{"compound": "RbHI2", "space_group": "I4/mcm, no. 140", "method": "DFT (PBEsol)", "shear modulus (VRH average) [GPa]": 5.13, "Hill-averaged Young's modulus [GPa]": 13.11, "c11 [GPa]": 18.99, "c12 [GPa]": 9.67, "c13 [GPa]": 5.94}
{"compound": "Pd3Pt3GeSi2", "space_group": "P-6", "method": "SevenNet-0 (machine-learned potential)", "shear modulus (VRH average) [GPa]": 23.56, "Hill-averaged Young's modulus [GPa]": 67.57, "c11 [GPa]": 222.3, "c12 [GPa]": 174.1, "c13 [GPa]": 148.8, "c33 [GPa]": 178.5}
{"compound": "In3GaS3Se3", "space_group": "R3, no. 146", "method": "DFT (PBEsol)", "shear modulus (VRH average) [GPa]": 20.22, "Hill-averaged Young's modulus [GPa]": 55.55, "c11 [GPa]": 113.3, "c12 [GPa]": 70.44, "c13 [GPa]": 47.64, "c33 [GPa]": 104.9}
{"compound": "NaNbTe2", "space_group": "P-6m2, no. 187", "method": "DFT (PBEsol)", "shear modulus (VRH average) [GPa]": 23.14, "Hill-averaged Young's modulus [GPa]": 60.11, "c11 [GPa]": 100.5, "c12 [GPa]": 26.52, "c13 [GPa]": 27.15}
{"compound": "Mg2CdI6", "space_group": "C2/m, no. 12", "method": "rVV10", "shear modulus (VRH average) [GPa]": 9.79, "Hill-averaged Young's modulus [GPa]": 25.22, "Poisson's ratio from the Hill-averaged bulk and shear moduli": 0.288}
{"compound": "ZrAuIn", "space_group": "P6_3mc, no. 186", "method": "PET-OMat-S (machine-learned potential)", "shear modulus (VRH average) [GPa]": 40.64, "Hill-averaged Young's modulus [GPa]": 106.3, "c11 [GPa]": 178.1, "c12 [GPa]": 81.67, "c13 [GPa]": 71.50, "c33 [GPa]": 89.03}
{"compound": "BeAg2GeS4", "space_group": "I-42m", "method": "PET-OMAD-S (machine-learned potential)", "shear modulus (VRH average) [GPa]": 29.17, "Hill-averaged Young's modulus [GPa]": 77.32, "c11 [GPa]": 88.15, "c12 [GPa]": 60.89, "c13 [GPa]": 62.42, "c33 [GPa]": 125.0}
{"compound": "CaRhNiGe2", "space_group": "I-4m2, no. 119", "method": "SevenNet-l3i5 (machine-learned potential)", "shear modulus (VRH average) [GPa]": 29.65, "Hill-averaged Young's modulus [GPa]": 79.76, "c11 [GPa]": 123.0, "c12 [GPa]": 60.47, "c13 [GPa]": 70.43, "c33 [GPa]": 124.1}
{"compound": "TiAl2Si", "space_group": "Cmcm, no. 63", "method": "PET-MAD-S 1.6 (machine-learned potential)", "shear modulus (VRH average) [GPa]": 55.03, "Hill-averaged Young's modulus [GPa]": 140.0, "Poisson's ratio from the Hill-averaged bulk and shear moduli": 0.272, "longitudinal wave velocity of the polycrystalline aggregate [km s⁻¹]": 7.064, "shear sound speed (polycrystalline) [km s⁻¹]": 3.952, "Debye temperature (elastic) [K]": 527.5}
{"compound": "ZnHg4Se4Te", "space_group": "I-4m2", "method": "MACE-MPA-0 (machine-learned potential)", "shear modulus (VRH average) [GPa]": 14.41, "Hill-averaged Young's modulus [GPa]": 38.70, "c11 [GPa]": 64.61, "c12 [GPa]": 21.88, "c13 [GPa]": 36.33, "c33 [GPa]": 51.35}
{"compound": "Ta2WCu", "space_group": "Fm-3m, no. 225", "method": "SevenNet-0 (machine-learned potential)", "shear modulus (VRH average) [GPa]": 18.74, "Hill-averaged Young's modulus [GPa]": 54.54, "c11 [GPa]": 214.4, "c12 [GPa]": 196.3, "c44 [GPa]": 30.47, "Poisson's ratio from the Hill-averaged bulk and shear moduli": 0.455}
{"compound": "PdNi2Al", "space_group": "P4/mmm, no. 123", "method": "PET-OMat-S (machine-learned potential)", "shear modulus (VRH average) [GPa]": 66.36, "Hill-averaged Young's modulus [GPa]": 177.2, "c11 [GPa]": 224.5, "c12 [GPa]": 171.5, "c13 [GPa]": 146.8, "c33 [GPa]": 234.9}
{"compound": "Cs2AlBr5", "space_group": "P4/mmm", "method": "PET-MAD-S 1.6 (machine-learned potential)", "shear modulus (VRH average) [GPa]": 6.81, "Hill-averaged Young's modulus [GPa]": 16.93, "c11 [GPa]": 20.81, "c12 [GPa]": 1.09, "c13 [GPa]": 6.48, "c33 [GPa]": 35.22}
{"compound": "GaAsSe4", "space_group": "P-42c, no. 112", "method": "PET-OMat-S+D3(BJ) (machine-learned potential)", "shear modulus (VRH average) [GPa]": 6.47, "Hill-averaged Young's modulus [GPa]": 17.38, "c11 [GPa]": 50.45, "c12 [GPa]": 0.25, "c13 [GPa]": 10.44, "c33 [GPa]": 25.46}
{"compound": "Pb4CdSnS6", "space_group": "P-3m1, no. 164", "method": "DFT (PBEsol)", "shear modulus (VRH average) [GPa]": 28.24, "Hill-averaged Young's modulus [GPa]": 73.82, "c11 [GPa]": 96.76, "c12 [GPa]": 45.06, "c13 [GPa]": 49.65}
{"compound": "HfMoCN", "space_group": "P-6, no. 174", "method": "MACE-MPA-0 (machine-learned potential)", "shear modulus (VRH average) [GPa]": 58.85, "Hill-averaged Young's modulus [GPa]": 161.5, "c11 [GPa]": 260.7, "c12 [GPa]": 190.0, "c13 [GPa]": 145.4, "c33 [GPa]": 431.3}
{"compound": "AlBNP", "space_group": "Pmc21", "method": "DFT (PBEsol)", "shear modulus (VRH average) [GPa]": 84.79, "Hill-averaged Young's modulus [GPa]": 217.8, "Poisson's ratio from the Hill-averaged bulk and shear moduli": 0.284, "longitudinal wave velocity of the polycrystalline aggregate [km s⁻¹]": 9.712, "shear sound speed (polycrystalline) [km s⁻¹]": 5.331}
{"compound": "HgZn5S4Te2", "space_group": "Cm", "method": "PET-MAD-S 1.6 (machine-learned potential)", "shear modulus (VRH average) [GPa]": 25.93, "Hill-averaged Young's modulus [GPa]": 68.04, "Poisson's ratio from the Hill-averaged bulk and shear moduli": 0.312, "longitudinal wave velocity of the polycrystalline aggregate [km s⁻¹]": 4.200, "shear sound speed (polycrystalline) [km s⁻¹]": 2.196, "Debye temperature (elastic) [K]": 255.6}
{"compound": "TiRu5Si4", "space_group": "P4/mmm", "method": "PET-OMat-S (machine-learned potential)", "shear modulus (VRH average) [GPa]": 101.2, "Hill-averaged Young's modulus [GPa]": 265.6, "c11 [GPa]": 438.5, "c12 [GPa]": 103.6, "c13 [GPa]": 159.4, "c33 [GPa]": 403.6}
{"compound": "YPtAl", "space_group": "P-62m, no. 189", "method": "DFT (PBEsol)", "shear modulus (VRH average) [GPa]": 39.82, "Hill-averaged Young's modulus [GPa]": 107.5, "c11 [GPa]": 157.0, "c12 [GPa]": 84.21, "c13 [GPa]": 109.8, "c33 [GPa]": 163.3}
{"compound": "SnPbSi2O8", "space_group": "Cmm2, no. 35", "method": "PET-OMAD-S (machine-learned potential)", "shear modulus (VRH average) [GPa]": 108.5, "Hill-averaged Young's modulus [GPa]": 276.7, "Poisson's ratio from the Hill-averaged bulk and shear moduli": 0.276, "longitudinal wave velocity of the polycrystalline aggregate [km s⁻¹]": 7.148, "shear sound speed (polycrystalline) [km s⁻¹]": 3.978, "Debye temperature (elastic) [K]": 606.2}
{"compound": "MgHg2ZnSeTe3", "space_group": "Cm", "method": "PET-OMat-S (machine-learned potential)", "shear modulus (VRH average) [GPa]": 15.17, "Hill-averaged Young's modulus [GPa]": 40.00, "frequency of the highest optical mode at Γ in the computed cell [cm⁻¹]": 277.4, "energy of mixing ΔE_mix (reference states: Mg3ZnSeTe3 and Hg3ZnSeTe3, both in space group Cm) [meV per atom]": 0.295, "Poisson's ratio from the Hill-averaged bulk and shear moduli": 0.319, "longitudinal wave velocity of the polycrystalline aggregate [km s⁻¹]": 3.066}
{"compound": "In3AlAs2P2", "space_group": "Fmm2, no. 42", "method": "DFT (PBEsol)", "shear modulus (VRH average) [GPa]": 32.12, "Hill-averaged Young's modulus [GPa]": 82.77, "Poisson's ratio from the Hill-averaged bulk and shear moduli": 0.289, "Vickers hardness HV from an empirical formula [GPa]": 4.850, "longitudinal wave velocity of the polycrystalline aggregate [km s⁻¹]": 4.756}
{"compound": "B2 SrO", "method": "DFT (PBEsol)", "shear modulus (VRH average) [GPa]": 32.14, "Hill-averaged Young's modulus [GPa]": 87.11, "total energy with respect to the NaCl-type structure [meV per atom]": 372.7, "Poisson's ratio from the Hill-averaged bulk and shear moduli": 0.355, "experiment": "SrO (Fm-3m): shear modulus 58.1 GPa (298 K), Poisson's ratio 0.235 (isotropic average of measured elastic constants); SrO (cubic, Fm-3m): Young's modulus 143 GPa (293 K, polycrystal average from single-crystal data)"}